Calculations on the (0001) surface of TlLaSe2 (space group R-3m) with r2SCAN+rVV10 yield a specific surface energy of 0.31 J m⁻². With r2SCAN+rVV10, we obtain for the (211) surface of zinc-blende MgSe (space group F-43m, cubic) a specific surface energy of 0.80 J m⁻². Calculations on Ti3TaRe4 (space group Im-3m, cubic) with r²SCAN yield a bulk elastic modulus of 259 GPa. Calculations on TiAuGa (space group R3m) (temperature: 300) with Boltzmann equation in r2SCAN yield an average κ_L (r2SCAN, 300 K) of 9.55 W/(m·K), a lowest directional κ_L at room temperature (r2SCAN, phonon BTE) of 8.62 W/(m·K), a κ_L,max/κ_L,min at room temperature (r2SCAN, BTE) of 1.33 and a r2SCAN BTE mode-averaged phonon linewidth normalized by frequency at room temperature of 0.62 %. With r²SCAN, we obtain for Li3Au2Sn2 (space group P-4m2, tetragonal) a shear elastic modulus of 24 GPa and a Young's modulus E of 63 GPa. Calculations on DyCo3B2 (space group P6/mmm, hexagonal) with r²SCAN (remark: 4f moments left out) yield a magnetic moment per atom of 0.00 Bohr magnetons per atom. In the lab, it shows a saturation moment per atom of 1.573 μB (magnetization at 4.2 K up to 7 T). With r²SCAN, we obtain for NaCu2Ga8 (space group I4/mmm) a formation energy of -0.13 eV atom⁻¹. With r2SCAN+rVV10, we obtain for MgZn4S5 (space group Cmc21, orthorhombic) a shear elastic modulus of 31 GPa and a Young's modulus E of 81 GPa. Calculations on CuFeO2 (space group I-4m2, tetragonal) with r2SCAN+U yield a formation energy of -1.15 eV atom⁻¹. In experiments on CuFeO2 (R-3m), the formation enthalpy is -127.3 kcal/mol (single crystal, 298 K). With r2SCAN+rVV10, we obtain for Pd5TlTe2 (space group I4/mmm, tetragonal) a V/N of 20.3 Å³/atom. With r2SCAN, at 300 K with vibrations, we obtain for VCrAlGe (space group F-43m, cubic) an equilibrium volume at room temperature (r2SCAN + phonons) of 14.95 Å³/atom. With HSE, we obtain for RaNiO3 (space group P63/mmc, hexagonal) (temperature: 300) a lattice part of the thermal conductivity parallel to c at room temperature (Boltzmann transport theory, HSE06 hybrid DFT) of 56.98 W/(m·K). Calculations on GeSiC2 (space group P-4m2, tetragonal) (carriers: electrons) with PBEsol, with the gap widened to HSE06's yield an optical dielectric constant ε_∞ with the gap opened to match HSE06 of 6.9 and a static permittivity ε_s (HSE06-corrected band gap) of 10.1. Calculations on Mg3AuGa3 (space group C2/m, monoclinic) with r²SCAN yield a bulk elastic modulus of 57 GPa. With r²SCAN, we obtain for CuZnS2 (space group P3m1, trigonal) a bulk elastic modulus of 82 GPa. Calculations on Sn4O2IBrF2 (space group Pmna) with r²SCAN yield a V/N of 21.3 Å³/atom.